DFT results

ScGa3O6 (Cm), +2% biaxial strain in the (001) plane by r²SCAN -> a-axis length 11.39 Å, lattice constant b 3.116 Å, lattice parameter c 6.418 Å, mass density 5.331 g/cm³, average distance from each atom to its closest neighbor 1.916 Å, minimum first-shell coordination distance d_min of O 1.843 Å
NbWMo2Se8 (P3m1), at 6 GPa by PBE+D3(BJ) -> a-axis length 3.250 Å, lattice parameter c 24.18 Å, mass density 8.259 g/cm³, average distance from each atom to its closest neighbor 2.522 Å
Na3AgS2 (Ibam), -0.5% biaxial strain in the (001) plane by GGA-PBEsol -> a-axis length 6.324 Å, lattice constant b 12.38 Å, lattice parameter c 6.942 Å, mass density 2.945 g/cm³, average distance from each atom to its closest neighbor 2.553 Å, minimum first-shell coordination distance d_min of S 2.354 Å; vs observed: Na3AgS2 (Ibam): a = 6.38, b = 12.581, c = 6.896 Å (diffraction, on the paper's own axes)
MnFe3 (C2/m), +3% uniaxial strain along [001] by GGA-PBE -> a-axis length 4.348 Å, lattice constant b 2.451 Å, lattice parameter c 8.454 Å, mass density 8.277 g/cm³, average distance from each atom to its closest neighbor 2.451 Å, minimum first-shell coordination distance d_min of Fe 2.451 Å
Ta4MoS8 (P-3m1) by PBE+D3(BJ) -> a-axis length 3.280 Å, lattice parameter c 24.01 Å, mass density 7.991 g/cm³, average distance from each atom to its closest neighbor 2.463 Å
YFe2 (P63/mmc), no spin by GGA-PBEsol -> a-axis length 4.924 Å, lattice parameter c 8.316 Å, mass density 7.630 g/cm³, average distance from each atom to its closest neighbor 2.611 Å
Pd2GeSi (P21/m), +0.75% biaxial strain in the (010) plane by GGA-PBEsol -> a-axis length 5.678 Å, lattice constant b 3.451 Å, lattice parameter c 6.219 Å, mass density 8.546 g/cm³, average distance from each atom to its closest neighbor 2.454 Å, minimum first-shell coordination distance d_min of Ge 2.506 Å
In2NAs (P-4m2) by GGA-PBE -> a-axis length 3.957 Å, lattice parameter c 5.648 Å, mass density 5.983 g/cm³, average distance from each atom to its closest neighbor 2.360 Å
HfPtSi2 (Pmn21), +3% biaxial strain in the (100) plane by GGA-PBE -> a-axis length 3.989 Å, lattice constant b 5.943 Å, lattice parameter c 5.451 Å, mass density 11.05 g/cm³, average distance from each atom to its closest neighbor 2.544 Å, minimum first-shell coordination distance d_min of Si 2.461 Å
La2IrAuSi2 (Imm2), +3% uniaxial strain along [100] by GGA-PBEsol -> a-axis length 4.354 Å, lattice constant b 4.226 Å, lattice parameter c 14.45 Å, mass density 9.033 g/cm³, average distance from each atom to its closest neighbor 2.642 Å, minimum first-shell coordination distance d_min of Au 2.478 Å
Eu2Tl2In (Pbam) by PBE+U -> a-axis length 8.417 Å, lattice constant b 8.452 Å, lattice parameter c 4.699 Å
K2CdSe2O6 (R-3m) by GGA-PBE -> a-axis length 5.797 Å, lattice parameter c 19.40 Å, mass density 3.922 g/cm³, average distance from each atom to its closest neighbor 1.994 Å, minimum first-shell coordination distance d_min of O 1.729 Å, longest center-to-vertex distance in the O coordination polyhedron 1.729 Å; vs observed: a = 5.697, c = 18.949 Å (298 K, diffraction)
AgNO2 (Imm2), +1.2% uniaxial strain along [100] by r²SCAN+D3(BJ) -> a-axis length 3.241 Å, lattice constant b 6.322 Å, lattice parameter c 5.121 Å, mass density 4.871 g/cm³, average distance from each atom to its closest neighbor 1.503 Å, average transverse strain -0.274 %; vs observed: AgNO2 (Imm2): a = 3.528, b = 6.172, c = 5.181 Å (diffraction, on the paper's own axes); unstrained AgNO2 (orthorhombic, Imm2): density 4.453 g/cm³ (299 K)
TaNb2VC3 (R3m) by GGA-PBE -> a-axis length 3.107 Å, lattice parameter c 29.89 Å, mass density 9.044 g/cm³, average distance from each atom to its closest neighbor 2.157 Å
Ba2SrTi3O9 (Cmmm), at 12 GPa by r²SCAN -> a-axis length 5.511 Å, lattice constant b 16.52 Å, lattice parameter c 3.893 Å, mass density 6.091 g/cm³, average distance from each atom to its closest neighbor 2.102 Å, minimum first-shell coordination distance d_min of Ti 1.935 Å
TaNb3CrN5 (R3m), at 4 GPa by GGA-PBEsol -> a-axis length 3.063 Å, lattice parameter c 36.74 Å, mass density 9.709 g/cm³, average distance from each atom to its closest neighbor 2.131 Å, mean Cr-site bond distance (CN = 6) 2.062 Å
Si2CN4 (Aea2), +3.6% biaxial strain in the (001) plane by GGA-PBE -> a-axis length 5.727 Å, lattice constant b 14.51 Å, lattice parameter c 4.799 Å, mass density 2.069 g/cm³, average distance from each atom to its closest neighbor 1.524 Å, minimum first-shell coordination distance d_min of C 1.227 Å; vs observed: Si2CN4 (Aea2): a = 5.44, b = 13.58, c = 4.81 Å (powder, diffraction, on the paper's own axes)
H12CuSnN2O6 (P-1), +1.5% biaxial strain in the (100) plane by r²SCAN+D3(BJ) -> a-axis length 4.745 Å, lattice constant b 5.594 Å, lattice parameter c 6.703 Å, mass density 3.138 g/cm³, average distance from each atom to its closest neighbor 1.093 Å, minimum first-shell coordination distance d_min of Sn 2.053 Å
Ho4GdGa9Al6 (R-3m) by PBE+U -> a-axis length 6.122 Å, lattice parameter c 35.68 Å
antiperovskite Sc3PbB, at 6 GPa by r²SCAN -> a-axis length 4.580 Å, mass density 6.100 g/cm³, average distance from each atom to its closest neighbor 2.480 Å, mean Pb-site bond distance (CN = 12) 3.238 Å; vs observed: Sc3PbB (Pm-3m) at ambient pressure: a = 4.622 Å (diffraction)
SrCaZrTiO6 (I-4) by GGA-PBE -> a-axis length 5.609 Å, lattice parameter c 8.120 Å, mass density 4.716 g/cm³, average distance from each atom to its closest neighbor 2.100 Å
Co3Ni2Si10 (I4/mmm) by GGA-PBE -> a-axis length 3.799 Å, lattice parameter c 26.91 Å, mass density 4.917 g/cm³, average distance from each atom to its closest neighbor 2.315 Å
Ca4GeN4 (P21/c) by r²SCAN -> a-axis length 9.231 Å, lattice constant b 6.027 Å, lattice parameter c 11.11 Å, mass density 3.466 g/cm³, average distance from each atom to its closest neighbor 2.114 Å, conventional unit cell angle β 116.3 degrees; vs observed: a = 9.282, b = 6.043, c = 11.161 Å (on the paper's own axes)
MnFePd3Ni3 (P-4m2), -1% biaxial strain in the (001) plane by GGA-PBEsol -> a-axis length 3.642 Å, lattice parameter c 7.488 Å, mass density 10.13 g/cm³, average distance from each atom to its closest neighbor 2.542 Å, minimum first-shell coordination distance d_min of Pd 2.544 Å, longest center-to-vertex distance in the Pd coordination polyhedron 2.702 Å
BaSrHf2O6 (I-42m), -2% biaxial strain in the (110) plane by GGA-PBE -> a-axis length 5.844 Å, lattice parameter c 8.232 Å, mass density 8.011 g/cm³, average distance from each atom to its closest neighbor 2.196 Å, minimum first-shell coordination distance d_min of Hf 2.052 Å, longest center-to-vertex distance in the Hf coordination polyhedron 2.123 Å
Ta6NbC7 (R-3m), at 9 GPa by r²SCAN -> a-axis length 3.134 Å, lattice parameter c 53.73 Å, mass density 13.76 g/cm³, average distance from each atom to its closest neighbor 2.213 Å, minimum first-shell coordination distance d_min of C 2.203 Å, longest center-to-vertex distance in the C coordination polyhedron 2.227 Å
L10 MnGa, +1% biaxial strain in the (001) plane by GGA-PBEsol -> a-axis length 2.714 Å, lattice parameter c 3.535 Å, mass density 7.951 g/cm³, average distance from each atom to its closest neighbor 2.609 Å, minimum first-shell coordination distance d_min of Mn 2.609 Å, longest center-to-vertex distance in the Mn coordination polyhedron 2.714 Å
V2H (C2/m) by GGA-PBEsol -> a-axis length 4.380 Å, lattice constant b 2.919 Å, lattice parameter c 4.402 Å, mass density 6.119 g/cm³, average distance from each atom to its closest neighbor 1.775 Å, conventional unit cell angle β 97.19 degrees; vs observed: a = 4.457, b = 3.002, c = 4.476 Å (powder, 300 K, on the paper's own axes)
CuAu-ordered InGaP2, -0.75% uniaxial strain along [110] by GGA-PBEsol -> a-axis length 3.979 Å, lattice parameter c 5.705 Å, mass density 4.533 g/cm³, average distance from each atom to its closest neighbor 2.414 Å, minimum first-shell coordination distance d_min of In 2.520 Å, longest center-to-vertex distance in the In coordination polyhedron 2.520 Å
Cr2Al4O9 (Pbam) by PBE+U -> a-axis length 7.039 Å, lattice constant b 8.153 Å, lattice parameter c 5.754 Å
RuRh (P-3m1) by GGA-PBE -> a-axis length 2.726 Å, lattice parameter c 8.656 Å, mass density 12.16 g/cm³, average distance from each atom to its closest neighbor 2.640 Å
dhcp Al (P63/mmc), +3% biaxial strain in the (0001) plane by GGA-PBEsol -> a-axis length 2.922 Å, lattice parameter c 9.060 Å, mass density 2.676 g/cm³, average distance from each atom to its closest neighbor 2.824 Å, minimum first-shell coordination distance d_min of Al 2.824 Å, longest center-to-vertex distance in the Al coordination polyhedron 2.922 Å; vs observed: unstrained Al (phase not stated): density 2.7 g/cm³ (4.2 K, 99.7% purity)